DFT results

[r2SCAN+D3(BJ)] CsIF2 in #194: calculated E_gap = 3.00 eV
[r2SCAN+rVV10] In2BiSbS2 in Cm: V/N = 29.7 Å³/atom
[DFT-PBEsol] CuS in #216: DOS within ~0.4 eV of EF = 0.739 states/eV per atom, highest phonon frequency at q = 0 for the cell used in the calculation = 315.3 cm⁻¹
[SevenNet-0 (machine-learned potential)] La4Ga2Si3Ge3 in C2 (remark: doubtful: it relaxed to a cell whose proportions differ from the given one's by over 8%): incompressibility = 69 GPa
[MACE-MPA-0 (machine-learned potential)] ScO2 in #2, +3% uniaxial deformation along [001]: V/N = 11.5 Å³/atom
[DFT-HSE06] B2NP in P3m1, at 4 GPa: dilatation ΔV/V = -1.655 %
[PET-OMat-S (machine-learned potential)] ordered Mg0.25Zn0.75Te in #156: V/N = 30.8 Å³/atom
[DFT (LDA)] Ca2RhNiZn in #44, under 9 GPa: DOS within ~0.2 eV of EF = 0.409 states/eV per atom
[SevenNet-l3i5 (machine-learned potential)] scheelite-type HfGeO4, biaxially strained by +1.2% in the (001) plane: V/N = 10.7 Å³/atom [observed: unstrained HfGeO4 (I41/a): volume 10.34 Å³/atom (diffraction)]
[r2SCAN+SOC] LaHf2Zn3In6 in C2/m: ΔEf = -0.26 eV per atom
[DFT-HSE06] Rb2LiIrI6 in P-3m1: V/N = 40.3 Å³/atom
[DFT-r2SCAN] Ca4AsSbO in #107 (remark: without LO-TO splitting): highest-frequency Γ mode without LO–TO splitting = 378 cm⁻¹
[PBEsol+DMFT] Pb2TiNbO6 in P4/mmm: max. long-lived d moment (PM state) = 0.170 Bohr magnetons, largest instantaneous d-shell magnetic moment = 1.462 Bohr magnetons, quasi-particle mass in units of the bare band mass = 1.220
[DFT-PBEsol] Ag3PS4 in Pmn21, -0.5% biaxial strain in the (100) plane (remark: without LO-TO splitting): highest-frequency Γ mode without LO–TO splitting = 522 cm⁻¹
[DFT-PBEsol] TiSiO4 in #82, biaxially strained by -1.5% in the (001) plane (remark: doubtful: the cell's symmetry or starting geometry may have kept it from a lower structure): c-axis lattice parameter = 8.067 Å, ρ_calc = 1.908 g/cm^3, mean NN distance = 1.648 Å, shortest O–neighbor distance in the first coordination shell = 1.619 Å, longest O bond length in the first coordination shell = 1.790 Å, εzz (z normal to the (001) plane) = 2.252 %
[DFT (LDA)] ordered LiMgAs0.5P0.5 in #115, 1/1 SL: incompressibility = 56 GPa
[HISS] YSc3In2N6 in #156: V/N = 12.1 Å³/atom
[DD-r2SCANH] ZnSiN2 in #166, +0.5% uniaxial deformation along [0001]: calculated lowest direct band-gap energy E_dir = 4.602 eV
[PET-MAD-S 1.6 (machine-learned potential)] ordered Sc0.5Al0.5N in #123, biaxially strained by +1.6% in the (001) plane: V/N = 10.2 Å³/atom
[DFT (LDA)] GaAl3As2BiSb in Cm: V/N = 25.7 Å³/atom
[PET-OMat-S (machine-learned potential)] LaCuSb in #194: ΔEf = -0.79 eV per atom
[DFT-r2SCAN] GaB3N4 in #215: electron effective mass m* = 0.49 m0
[DFT-r2SCAN] TiAg3S4 in #215: V/N = 27.3 Å³/atom
[PBEsol+DMFT] CaCoOS in Cmc21: calculated E_gap = 2.67 eV
[r2SCAN+rVV10] Ag2Cu2TiTe4 in #121: V/N = 26.1 Å³/atom
[DFT-PBEsol] Zr2Cr3Ir in #166: lowest ω_opt(Γ) (< 0 if imaginary) = 126.4 cm⁻¹
[DFT-HSE06] VTi3C4 in #65: calculated E_gap = 0.00 eV
[vdW-DF3-opt1] YFBr2 in #194: V/N = 23.3 Å³/atom
[SG4] ordered LuCl1.5I1.5 in #174 (remark: doubtful): mh* (harmonic average over directions) = 0.418 m0
[DFT-PBEsol] ordered LiCd0.5Zn0.5As in #160, at the lattice parameters of Li2CdZnP2: calculated E_gap = 0.59 eV
[optPBE-vdW] IrSF in #156: mh* (harmonic average over directions) = 1.264 m0, modulus of rigidity (Hill average) = 31.31 GPa, aggregate Young's modulus Y (VRH) = 78.36 GPa, C11 = 184.9 GPa, C12 = 54.76 GPa
[B1WC] BiIn3Se6 in #6: calculated lowest direct band-gap energy E_dir = 1.844 eV